Computed values

Compound  Space group  Method  E_g (r2SCAN, no SOC) [eV]  observed
LaCl2F  C2/c  r2SCAN  4.86  -
bismuth magnesium titanate (Bi2MgTiO6)  P1  r2SCAN  2.72  -
rutile-type silica  -  r2SCAN  6.51  optical gap 8.75 eV (single crystal, 290 K, optical absorption threshold)
Nb10Ti2Ba6Si8O51  P1  r2SCAN  3.31  -
HfY2Rb2Se6  C2/m  r2SCAN  1.96  -
Ag5I4Cl  R3m  r2SCAN  1.49  -
silver plumbite (Ag2PbO2)  C2/c  r2SCAN  1.58  -
OsLi2O5  Cc  r2SCAN  1.83  -
C17H15N3  P-1  r2SCAN  2.26  -
C16H14F6N4O6S2Te2  P-1  r2SCAN  1.48  -
Th2CeBa3P6  C2/m  r2SCAN  0.72  -
Ga2TeS2  Cc  r2SCAN  2.20  -
arsenolite (tetraarsenic hexoxide)  Fd-3m  r2SCAN  4.56  band gap 4.0 eV (senarmontite type)
SrAu2F8  I422  r2SCAN  2.74  -
C12H10N2S6  P-1  r2SCAN  0.67  -
Ba2Ag2SeSF2  P4mm  r2SCAN  1.81  -